Compound; Space group; Case; Method; Remark; Result; expt.
AlInAsSb; R3m, #160; -; DFT-LDA; -; "DOS within ~0.2 eV of EF 0.450 states/eV per atom; Fermi velocity averaged over the Fermi surface 8.049 10⁵ m/s"; -
CaSb2; P21/m; -; PET-OMat-S (machine-learned potential); -; cell volume per atom 29.1 Å3/atom; -
Zn₂RuLi; Fm3̄m, #225; V_Zn⁰ defect, 32-atom cell, from the pure elements; r2SCAN meta-GGA; -; formation energy 2.18 eV; -
Sc2TiSiO7; Cm; -; SevenNet-0 (machine-learned potential); -; cell volume per atom 12.6 Å3/atom; -
WHfN₂; P6̄m2, #187; -; SevenNet-l3i5 (machine-learned potential); -; cell volume per atom 11.3 Å3/atom; -
ferroelectric lithium niobate; R3c, #161; Hf_Nb defect, 1 in 8; DFT (PBEsol); -; highest spin moment of any atom 0.094 μB; -
FeB-type HfSi; Pnma; (100) surface, 13.8 Å film; DFT (PBE); -; work function 2.76 eV; -
Ge₅Si₇; Cm, #8; Cuᵢ⁰ defect, 24-atom cell; DFT (PBE); -; largest host-atom relaxation distance 0.087 angstrom; -
Zn₃CdO₄; Amm2, #38; -; DFT-LDA; -; calculated Eg 0.26 eV; Zn3CdO4 (alloy, P63mc): band gap = 2.46 eV (film, near-band-edge luminescence)
MoS2; -; neutral Mo vacancy in a sheet, 36-atom cell; GFN1-xTB (tight binding); -; calculated energy gap between occupied and unoccupied states 0.409 eV; -
Si (silicon); C2/m, #12; (001)-oriented surface, 4.7 Å film, hydrogen-capped; DFT (PBEsol); -; "distance between the slab's top and bottom atomic planes, not counting H 4.324 angstrom; minimum pair distance r_min (H atoms omitted) 2.331 angstrom"; -
NbTiSi₂; Immm, #71; Zr_Nb defect, 1 in 8; DFT (PBE); -; "a 3.601 angstrom; unit cell dimension b 4.560 angstrom; c-axis lattice parameter 7.531 angstrom; ⟨dNN⟩ (dopant site, 12-fold coordination) 2.878 angstrom; lattice volume change on a per-atom basis 1.036 %"; -
CrVSe₂; P3̄m1, #164; -; DFT (PBEsol); not the ground state; cell volume per atom 16.6 Å3/atom; -
Pb₆S₅Se; P3̄m1, #164; -; DFT (PBEsol); -; calculated energy gap between occupied and unoccupied states 0.180 eV; -
(112̄0)-oriented GaInPSb surface; P3m1, #156; 6.4 Å film; DFT (PBE); -; CBM depth below vacuum 4.56 eV; -
Cr₃InO₄Cl₄; Pmm2, #25; two-dimensional structure, 2 layers; rVV10; -; net magnetization 0.75 μB/atom; -
LaS (lanthanum monosulfide); I4/mmm, #139; -; r2SCAN meta-GGA; -; cell volume per atom 25.5 Å3/atom; LaS (Fm-3m): volume = 25.08 Å³/atom (diffraction)
(010)-oriented In₄P₂AsSb surface; Cm, #8; 8.6 Å film; DFT (PBE); -; calculated minimum direct energy gap 1.131 eV; -
Bi2O2Se; I4/mmm; (101) surface, 7.4 Å film; HSE06@PBE; -; ionization potential 5.30 eV; Bi2O2Se (I4/mmm): ionisation energy = 5.1 eV (n-type, valence band level)
In₆TeSSe₄; Cm, #8; two-dimensional structure, 1 layer; PBE+D3(BJ); -; "average nearest-neighbor distance ⟨dNN⟩ 2.677 angstrom; vertical distance between the top and bottom atoms 12.44 angstrom; a 4.099 angstrom; unit cell dimension b 11.53 angstrom"; -
MgZn2-type Re₂Zr; -; V_Zr⁰ defect, 36-atom cell; DFT (PBE); -; DOS within ~0.4 eV of EF 0.876 states/eV per atom; -
Pt₃Ba₂O₈; R3̄m, #166; -; DFT-LDA; -; "second-order elastic constant C44 20.52 GPa; highest zone-center phonon frequency of the computed cell 622.8 cm-1; Poisson's ratio (Voigt–Reuss–Hill average) 0.388; speed of sound (longitudinal, polycrystalline) 4.509 km/s; polycrystalline transverse sound velocity 1.931 km/s; θD^el 262.3 K"; -
L11 CoPt; R-3m; (10-10) surface, 6.2 Å film; DFT (PBEsol); -; net magnetization 1.17 μB/atom; -
MgPbCSe; R3m; -; PBE+D3(BJ); -; DOS within ~0.4 eV of EF 0.273 states/eV per atom; -
rock-salt yttrium nitride; Fm3̄m, #225; -; DFT (PBEsol); -; ΔHf -1.88 eV/atom; formation enthalpy = -71.5 kcal/mol, or -1.55 eV/atom (fcc, 298 K)
GaSe (gallium selenide); P6̄m2, #187; two-dimensional structure, 1 layer; PBE+D3(BJ); -; CBM depth below vacuum 3.80 eV; GaSe (phase not stated): electron affinity = 3.35 eV
HgHfO₃; R32, #155; -; MACE-MPA-0 (machine-learned potential); -; "second-order elastic constant C44 16.78 GPa; highest zone-center phonon frequency of the computed cell 729.6 cm-1; Poisson's ratio (Voigt–Reuss–Hill average) 0.253; speed of sound (longitudinal, polycrystalline) 2.998 km/s; polycrystalline transverse sound velocity 1.724 km/s; θD^el 228.8 K"; -
Al₂PSb; P4̄m2, #115; Al_P⁰ defect, 32-atom cell, from the pure elements; DFT (PBE); -; formation energy 2.89 eV; -
(100)-oriented WGeSi surface; Ibam, #72; 8.0 Å film; DFT (PBEsol); -; "average nearest-neighbor distance ⟨dNN⟩ 2.576 angstrom; film thickness measured between the outermost atomic centers 6.874 angstrom; minimum nearest-neighbour distance 2.524 angstrom"; -
SrPbSi2O6; P4/mmm; -; DFT (PBE); -; directionally averaged hole effective mass (harmonic mean) 0.685 mₑ; -
Mg₃O₂Se; P3̄m1, #164; N_O defect, 1 in 8; DFT (PBEsol); doubtful: it includes the strain energy of another functional's geometry; substitution energy E_sub 2.22 eV; -
W3S4Se2; -; Sb substituting for Se in a sheet, 25% Sb; DFT (PBE); doubtful; work function 5.68 eV; -